Simulation summary

Crystal & Space group & Method & Remark & Average volume per atom [Å^3/atom] & expt. \\
\hline
Ge₂P₂Sr & R3̄m & BEEF-vdW & - & 23.4 & - \\
HgMgS₂ & Cm & mBEEF & - & 24.3 & - \\
BiInS₃ & Pnma & HSE & - & 24.7 & - \\
CdMgSTe & Cm & vdW-DF-cx & - & 29.1 & - \\
orthorhombic BaS₃V & - & r²SCAN & doubtful: this method may have relaxed the cell to another structure than the given one & 23.3 & volume 21.73 Å³/atom (diffraction) \\
MgO₄W & I4₁/a & r²SCAN & - & 10.9 & MgO4W (P2/c): volume 11.00 Å³/atom (diffraction) \\
AuFe₂Pd₆ & Fmmm & EAM (force field) & - & 14.3 & - \\
Al₂Ga₃PSb₄ & R3m & SevenNet-l3i5 (machine-learned potential) & - & 27.8 & - \\
Nb3Pd2Al3 & P-62m & PET-OMAD-S (machine-learned potential) & - & 16.6 & - \\
Ba₂MoSe₆W₅ & Pm & PET-MAD-S 1.6 (machine-learned potential) & - & 22.8 & - \\
Co2Al & Cmmm & PET-OMat-S (machine-learned potential) & - & 11.4 & - \\
AlGaLi₂Se₄ & P4̄2m & r²SCAN & - & 22.9 & - \\
C₂Mg & P4₂/mnm & PET-OMAD-S (machine-learned potential) & - & 12.6 & - \\
MoWCo4Ni2 & Cmmm & LDA & - & 11.0 & - \\
Cd₂Hg₂Te₅Zn & I4̄m2 & SevenNet-l3i5 (machine-learned potential) & - & 35.2 & - \\
HfO₁₀Se₂TiZr₂ & Cm & r²SCAN+D3(BJ) & - & 12.9 & - \\